Calculated properties

When B20 CoSi [P213] (+4.5% shear strain between [001] and [110]) is calculated with MACE-MPA-0+D3(BJ) (machine-learned potential) (remark: without LO-TO splitting), the ω_max(Γ) is 453 cm⁻¹. In the lab, unstrained CoSi (B20 cubic, P213) shows a highest zone-centre phonon of 423.4 cm⁻¹ (single crystal, 40 K, inelastic neutron scattering).

When Mg₂Hg₄S₃Te₃ [P3m1, No. 156] is calculated with PET-MAD-S 1.6 (machine-learned potential) (remark: without LO-TO splitting), the ω_max(Γ) is 347 cm⁻¹.

We ran PET-OMAD-S+D3(BJ) (machine-learned potential) on Al2SeS [P-6m2] (remark: without LO-TO splitting) and found that its ω_max(Γ) is 469 cm⁻¹.

When SiGe [P63mc] (-3% biaxial strain in the (0001) plane) is calculated with Tersoff (force field) (remark: without LO-TO splitting), the ω_max(Γ) is 544 cm⁻¹. As measured, Si0.5Ge0.5 (diamond-type random alloy, Fd-3m) has a highest zone-centre phonon of 490 cm⁻¹ (film, 300 K, Raman scattering).

When ordered GaP₀.₅As₀.₅ [P-4m2, No. 115] (using the In₂PAs cell parameters) is calculated with PET-OMAD-S (machine-learned potential) (remark: without LO-TO splitting), the ω_max(Γ) is 262 cm⁻¹.

When AuSb₂ (gold diantimonide) [Fm-3m, No. 225] is calculated with PBEsol (remark: without LO-TO splitting), the ω_max(Γ) is 109 cm⁻¹.

When Nb₃V₃As₂ [R32, No. 155] is calculated with SevenNet-l3i5 (machine-learned potential) (remark: without LO-TO splitting), the ω_max(Γ) is 266 cm⁻¹.

When SnSi₅C₆ [P3m1, No. 156] is calculated with PBEsol (remark: without LO-TO splitting), the ω_max(Γ) is 934 cm⁻¹.

We ran PBEsol on Sr₂LaRuO₆ [R-3, No. 148] (remark: not the ground state; without LO-TO splitting) and found that its ω_max(Γ) is 714 cm⁻¹.

We ran PBEsol on Al₂ScN₃ [P3m1, No. 156] (+1.5% [1-100] uniaxial strain) (remark: without LO-TO splitting) and found that its ω_max(Γ) is 797 cm⁻¹.

When an atomically thin sheet of WSSe is calculated with PBE (remark: without LO-TO splitting), the ω_max(Γ) is 408 cm⁻¹.

When LiI (lithium iodide) [Fm-3m, No. 225] is calculated with PBE+D3(BJ) (remark: without LO-TO splitting), the ω_max(Γ) is 167 cm⁻¹. Experiment gives LiI (Fm-3m) a highest zone-centre phonon of 144 cm⁻¹ (film, far-infrared transmission).

When TiSiO₄ (titanium orthosilicate) [Cmmm, No. 65] (biaxially strained by +1.5% in the (001) plane) is calculated with PBEsol (remark: without LO-TO splitting), the ω_max(Γ) is 820 cm⁻¹.

When HfNb₆N₇ [R-3m, No. 166] is calculated with PET-OMat-S (machine-learned potential) (remark: without LO-TO splitting), the ω_max(Γ) is 536 cm⁻¹.

When CdO [F-43m] (+1.5% biaxial strain in the (001) plane) is calculated with PET-OMat-S (machine-learned potential) (remark: without LO-TO splitting), the ω_max(Γ) is 318 cm⁻¹. When unstrained CdO (rocksalt, Fm-3m) is measured, the highest zone-centre phonon is 262 cm⁻¹ (infrared measurements).

We ran PBE on CuBaGaF₆ [P312, No. 149] (remark: without LO-TO splitting) and found that its ω_max(Γ) is 489 cm⁻¹.